Computed values

FeTeS (No. 31), +6.75% [001]/[100] shear strain by PBE → theoretical band-gap energy 0.3 eV
tungsten molybdenum nitride (WMoN2) (No. 25), +2% isotropic strain within the (001) plane by PBE → longest N–neighbour distance in the first coordination sphere 2.245 Å, strain along the (001) plane normal -1.243 %
HgMg2SeTe2 (No. 156), (0001) plane strained biaxially by +2.4%, remaining dimensions unchanged by PBE+D3(BJ) (remark: without LO-TO splitting) → highest phonon wavenumber at q = 0 (without LO–TO splitting) 284 1/cm
HgZn2SeTe2 (No. 156) by PBEsol → atomic volume 28 Å³ per atom
stannite Cu2CdSnSe4 (I-42m) by PBEsol → atomic volume 24 Å³ per atom; vs measured: volume = 24.26 Å³/atom (diffraction)
Tl2ClI (No. 38), -4.5% [100] uniaxial strain by LDA → electron effective mass m* 0.27 m₀
GeSb2S4 (No. 160) by rVV10 → G_VRH 23.13 GPa, VRH-averaged elastic modulus E 58.09 GPa, elastic stiffness constant C11 91.19 GPa, elastic stiffness constant C12 31.14 GPa, elastic stiffness constant C13 24.09 GPa
HfGeSi2O8 (No. 1) by PBEsol → atomic volume 10 Å³ per atom
Pd (Fm-3m) by PBE → atomic volume 15 Å³ per atom; vs measured: volume = 14.75 Å³/atom (diffraction)
intermetallic FeAg3 (No. 221) by EAM (force field) (remark: not the ground state) → compression modulus 132 GPa
intermetallic RhCo7 (No. 69) by PBEsol → density of states within about 0.2 eV of the Fermi energy 1.209 states/eV per atom, spin polarisation in the vicinity of the Fermi level -59.82 %, largest atomic spin magnetic moment 1.754 μ_B
Zr2SeTe3 (P-3m1), P-3m1 order with 5% unlike pairs by PET-OMat-S (machine-learned potential) (remark: doubtful: it includes the strain energy of another functional's geometry) → energy difference ΔE with respect to the P3m1 arrangement having 20% dissimilar-atom pairs 0.937 meV/atom
BiSbTe3 (No. 71) by MACE-MPA-0 (machine-learned potential) → lowest optical phonon frequency at Γ (imaginary shown as negative) 10.05 1/cm
intermetallic Eu12Co6In (No. 204) by PBE+U → atomic volume 31 Å³ per atom
BaMgF2I2 (No. 8) by r2SCAN → crystal density 4.521 g/cm³, average nearest-neighbor distance 2.414 Å, unit-cell edge length a 22.31 Å, b-axis lattice constant 4.112 Å, length of lattice vector c 7.651 Å, lattice angle β of the conventional cell 108.3 °
HfZrSe4 (P-4m2) by r2SCAN → lowest optical phonon frequency at Γ (imaginary shown as negative) -50.91 1/cm